Calculations on Ba2AgCuSb2 (P-6m2) with DFT-HSE06 (remark: without LO-TO splitting) yield a highest optical phonon frequency at Γ of 161 cm^-1. Calculations on trigonal InB₅P₃Sb₃ (P3m1, trigonal) with DFT-HSE06 (remark: without LO-TO splitting) yield a highest optical phonon frequency at Γ of 807 cm^-1. Calculations on kotulskite (PdTe) (P6₃/mmc, hexagonal) (ε_biax = -1.2% in the (101̄0) plane) with PET-MAD-S 1.6 (machine-learned potential) (remark: without LO-TO splitting) yield a highest optical phonon frequency at Γ of 169 cm^-1. Calculations on hexagonal AgCl (P6₃/mmc, hexagonal) with WC (remark: without LO-TO splitting) yield a highest optical phonon frequency at Γ of 234 cm^-1. Experiment gives AgCl (Fm-3m) a highest zone-centre phonon of 119 cm⁻¹ (25 K, far-infrared reflection). With PET-OMat-S (machine-learned potential), we obtain for hexagonal MnSn (P6/mmm, hexagonal) (remark: without LO-TO splitting) a highest optical phonon frequency at Γ of 250 cm^-1. Calculations on monoclinic PdCu₂ (C2/m, monoclinic) (at 4 GPa) with DFT-PBEsol (remark: without LO-TO splitting) yield a highest optical phonon frequency at Γ of 263 cm^-1. With DFT-PBEsol, we obtain for orthorhombic In₂SiO₅ (Cmcm, orthorhombic) (remark: without LO-TO splitting) a highest optical phonon frequency at Γ of 864 cm^-1. With DFT-PBEsol, we obtain for monoclinic Nb₁₀SnPb (C2/m, monoclinic) (remark: without LO-TO splitting) a highest optical phonon frequency at Γ of 244 cm^-1. Calculations on TiMo3 (Immm) with HSE03 (remark: without LO-TO splitting) yield a highest optical phonon frequency at Γ of 308 cm^-1. With B3LYP, we obtain for rhombohedral NiSnO₃ (R3̄, rhombohedral) (remark: without LO-TO splitting) a highest optical phonon frequency at Γ of 624 cm^-1. Calculations on tetragonal Sc₈Zr₂ZnHg (I4/mmm, tetragonal) with MACE-MPA-0 (machine-learned potential) (remark: without LO-TO splitting) yield a highest optical phonon frequency at Γ of 196 cm^-1. Calculations on hexagonal SrCuSi (P6₃/mmc, hexagonal) with DFT-PBEsol (remark: without LO-TO splitting) yield a highest optical phonon frequency at Γ of 313 cm^-1.